rev-vdW-DF2 predicts that the Bi<sub>Sn</sub> defect in ordered Sn<sub>0.2</sub>Si<sub>0.8</sub>C (I-4m2) (1 out of 5) has a computed largest spacing between adjacent energy levels near the Fermi level of 1.176 eV and a computed HOMO-LUMO energy gap ΔE<sub>HL</sub> of 0.000 eV. DFT (r2SCAN) predicts that the Vac<sub>As</sub><sup>×</sup> defect (site 2 of 3) in Ga<sub>3</sub>In<sub>3</sub>PAs<sub>5</sub> (Pmm2) (simulation box of 24 atoms) has a computed largest spacing between adjacent energy levels near the Fermi level of 0.365 eV and a computed HOMO-LUMO energy gap ΔE<sub>HL</sub> of 0.000 eV. DFT (PBE) gives the Vac<sub>Se</sub><sup>×</sup> defect in ordered CdTe<sub>0.5</sub>Se<sub>0.5</sub> (P-4m2) (simulation box of 32 atoms) a computed largest spacing between adjacent energy levels near the Fermi level of 0.970 eV and a computed HOMO-LUMO energy gap ΔE<sub>HL</sub> of 0.970 eV. HSE06@PBE predicts that the Sr<sub>Mg</sub><sup>×</sup> defect in MoMgSr<sub>2</sub>O<sub>6</sub> (I4/m) (simulation box of 40 atoms) has a computed largest spacing between adjacent energy levels near the Fermi level of 3.964 eV and a computed HOMO-LUMO energy gap ΔE<sub>HL</sub> of 3.964 eV. Experimentally, undoped MoMgSr2O6 (I4/m) has a band gap of 2.7 eV (powder, diffuse reflectance). PBE+D3 predicts that the O<sub>Cl</sub> defect (site 2 of 4) in SbI<sub>3</sub>Cl<sub>8</sub> (P-1) (1 out of 24) has a computed largest spacing between adjacent energy levels near the Fermi level of 0.748 eV and a computed HOMO-LUMO energy gap ΔE<sub>HL</sub> of 0.326 eV. HSE06@PBE gives ordered Ge<sub>0.5</sub>Si<sub>0.5</sub>C (P3m1) a computed largest spacing between adjacent energy levels near the Fermi level of 3.171 eV and a computed HOMO-LUMO energy gap ΔE<sub>HL</sub> of 3.171 eV. vdW-DF2 gives the Sr<sub>Y</sub> defect (site 3 of 5) in Y<sub>5</sub>LaO<sub>9</sub> (Cm) (with 10% strontium) (remark: doubtful: a missing or small moment may come from starting with too little spin, or none) a computed largest spacing between adjacent energy levels near the Fermi level of 4.044 eV and a computed HOMO-LUMO energy gap ΔE<sub>HL</sub> of 0.000 eV. DFT (r2SCAN) predicts that the Vac<sub>Ge</sub><sup>×</sup> defect (site 1 of 2) in Ge<sub>3</sub>N<sub>4</sub> (P31c) (simulation box of 28 atoms) has a computed largest spacing between adjacent energy levels near the Fermi level of 0.757 eV and a computed HOMO-LUMO energy gap ΔE<sub>HL</sub> of 0.000 eV.